Simulation summary

At the SevenNet-0 (machine-learned potential) level, Ti4ZnC2S (P-6m2) (remark: without LO-TO splitting) shows a highest-frequency Γ mode without LO–TO splitting of 509 cm-1.

At the r²SCAN level, D019 Fe3Ga (P63/mmc) (remark: without LO-TO splitting) shows a highest-frequency Γ mode without LO–TO splitting of 306 cm-1.

According to MACE-MPA-0 (machine-learned potential), AgCu2AsS4 (I-42m) (remark: without LO-TO splitting) has a highest-frequency Γ mode without LO–TO splitting of 297 cm-1.

According to PET-OMat-S (machine-learned potential), the yttrium osmium germanide YOsGe3 (I4mm, tetragonal) (remark: without LO-TO splitting) has a highest-frequency Γ mode without LO–TO splitting of 276 cm-1.

Measurements on unstrained FeSi (cubic B20, P213) find a highest zone-centre phonon of 436 cm⁻¹ (Raman scattering). According to HSE, FeSi (Pm-3m) (+3% biaxial strain in the (001) plane) (remark: without LO-TO splitting) has a highest-frequency Γ mode without LO–TO splitting of 289 cm-1.

At the r²SCAN level, In2AlBAs4 (Amm2, orthorhombic) (remark: without LO-TO splitting) shows a highest-frequency Γ mode without LO–TO splitting of 521 cm-1.

According to SevenNet-0 (machine-learned potential), the calcium palladium bromide CaPdBr5 (C2/c, monoclinic) (remark: without LO-TO splitting) has a highest-frequency Γ mode without LO–TO splitting of 220 cm-1.

According to HSE, cubic zirconium mononitride (ε_biax = -2.4% in the (111) plane) (remark: without LO-TO splitting) has a highest-frequency Γ mode without LO–TO splitting of 536 cm-1.